DFT results

[HSE06+D3(BJ)] InAl2B5N8 (space group P3m1): formation energy per atom = -0.19 eV atom⁻¹
[r2SCAN] FeCoAl4O8 (space group F-43m), on the lattice of CdCoAl4O8: mean nearest-neighbour distance = 1.951 Å, mean distance between the iron site and the 4 closest atoms = 2.006 Å
[LAK] Cd2Zn2S2SeTe (space group Aem2, #39): CBM effective mass = 0.16 m₀
[PBEsol] FeMo4Cr5 (space group P4/mmm, #123): magnetization M = 0.23 μB/atom
[r2SCAN] Ti6C5S (space group C2/m): mean distance between the sulfur site and the 6 closest atoms = 2.370 Å
[r2SCAN] tungsten mononitride (WN) (space group P63mc, #186), +0.8% biaxial strain in the (0001) plane: density of states within about 0.4 eV of the Fermi energy = 0.351 states/eV per atom, mean in-plane stress σ_∥ (positive = tensile) = 5.025 GPa
[r2SCAN] Ga6InAs7 (space group R3m, #160): CBM effective mass = 0.04 m₀
[rigid-ion Morse (force field)] triclinic CaGe2O5, +2% biaxial strain in the (010) plane: volume per atom = 12.2 Å3/atom; vs measured: unstrained CaGe2O5 (P-1): volume 11.35 Å³/atom (diffraction)
[HSE06] TaTiSn2Se8 (space group C2/m): density of states within about 0.4 eV of the Fermi energy = 0.244 states/eV per atom
[HSE06] Al3CuCo2 (space group P4/mmm, #123), +0.75% biaxial strain in the (100) plane: volume per atom = 11.9 Å3/atom
[PET-OMat-S (machine-learned potential)] Ni2PtCo3FeMn (space group P2/m, #10), +2.4% biaxial strain in the (001) plane: E_strain = 14.05 meV per atom, mean in-plane stress σ_∥ (positive = tensile) = 7.585 GPa
[GAM] Al2In3N2P3 (space group R3m, #160): formation energy per atom = 0.14 eV atom⁻¹
[PBEsol] ZnNiCo2Lu4 (space group R-3m, #166): density of states within about 0.2 eV of the Fermi energy = 0.693 states/eV per atom, shear modulus (VRH average) = 47.34 GPa, VRH-averaged elastic modulus E = 123.2 GPa, elastic modulus C11 = 165.8 GPa, elastic modulus C12 = 74.38 GPa, elastic modulus C13 = 71.01 GPa
[PBEsol] Co2Ni3PtGe6 (space group Pm): formation energy per atom = -0.26 eV atom⁻¹
[PET-MAD-S 1.6 (machine-learned potential)] Hg6S3SeTe2 (space group Cm, #8): formation energy per atom = -0.20 eV atom⁻¹
[SevenNet-0 (machine-learned potential)] Sr2ZrTiO6 (space group C2/m): volume per atom = 13.3 Å3/atom
[r2SCAN] Zn3Be2Se3Te2 (space group Cm, #8): theoretical minimum direct band gap = 2.231 eV
[PET-OMat-S (machine-learned potential)] InSb3Se2Te4 (space group Imm2, #44): formation energy per atom = -0.06 eV atom⁻¹
[AK13] AgLiAl2O4 (space group P-6m2, #187) (remark: doubtful): m_h* (harmonic average over directions) = 3.564 m₀
[PBEsol] PbCu3 (space group Pmmn, #59): formation energy per atom = 0.16 eV atom⁻¹
[PET-OMat-S (machine-learned potential)] Pb3Mg3SSe5 (space group P3m1): shear modulus (VRH average) = 29.17 GPa, VRH-averaged elastic modulus E = 74.04 GPa, elastic modulus C11 = 84.51 GPa, elastic modulus C12 = 33.71 GPa, elastic modulus C13 = 37.70 GPa, elastic modulus C33 = 94.59 GPa
[r2SCAN+D3(BJ)] LaFI2 (space group P63/mmc): theoretical band gap = 3.04 eV
[r2SCAN+D3(BJ)] 1T-SiTe2 (space group P-3m1), +1.2% uniaxial strain along [1-100]: density of states within about 0.2 eV of the Fermi energy = 0.398 states/eV per atom, mean magnitude of the group velocity on the Fermi surface = 4.999 10⁵ m/s, E_strain = 0.678 meV per atom, uniaxial stress (+ tensile, − compressive) = 0.664 GPa
[PBEsol] Sn5AuCo4 (space group P4/mmm, #123): formation energy per atom = 0.09 eV atom⁻¹